With r²SCAN+D3(BJ), we obtain for ScGa₂ [P2₁/m] a N(E) within ~0.4 eV of E_F of 0.523 states/eV per atom. With DFT (LDA), we obtain for BNbO₄ [F4̄3m] an enthalpy of formation of -2.74 eV/atom. Calculations on IrRh₅Co₄ [Cmmm] with DFT-PBEsol (remark: not the ground state) yield a bulk modulus B_0 of 260 GPa. Calculations on Cu₂HgSiSe₄ [I4̄2m] with DFT-r2SCAN yield a shear modulus (VRH average) of 25.46 GPa, a Hill-averaged Young's modulus of 67.71 GPa, a second-order elastic constant C11 of 89.56 GPa, a second-order elastic constant C12 of 56.47 GPa and a second-order elastic constant C13 of 55.91 GPa. Calculations on TaRh2 [Cmmm] (+1.6% biaxial strain in the (001) plane) with HSEsol+SOC yield a volume of 14.7 Å^3/atom. Calculations on Cu₂ZrS₃ [C2/m] with DFT-PBEsol yield a theoretical E_g of 0.41 eV. Calculations on antiperovskite copper palladium nitride with OFR2 yield a N(E) within ~0.2 eV of E_F of 0.100 states/eV per atom. Measurements on unstrained SnS2 (P-3m1) find a smallest direct gap of 2.88 eV (optical measurement). With optPBE-vdW, we obtain for 1T-tin disulfide (-2% [11̄00] uniaxial strain) a theoretical direct band gap of 1.750 eV. Calculations on ScMn₂Si₂ [I4/mmm] (at the lattice parameters of DyMn₂Si₂) with PBEsol+SOC yield a net spin moment of 0.70 μB/atom. With DFT-PBEsol, we obtain for Al₃PAs₂ [Imm2] a volume of 22.1 Å^3/atom. With EAM (force field), we obtain for Ta₅W [P3̄m1] (remark: without LO-TO splitting) a top zone-centre optical mode of 164 cm^-1. Calculations on ordered Hf₀.₅Zr₀.₅O₂ [P4̄m2] (shear strain of +3% between the [001] and [110] directions) with SCAN0 yield a theoretical E_g of 7.11 eV.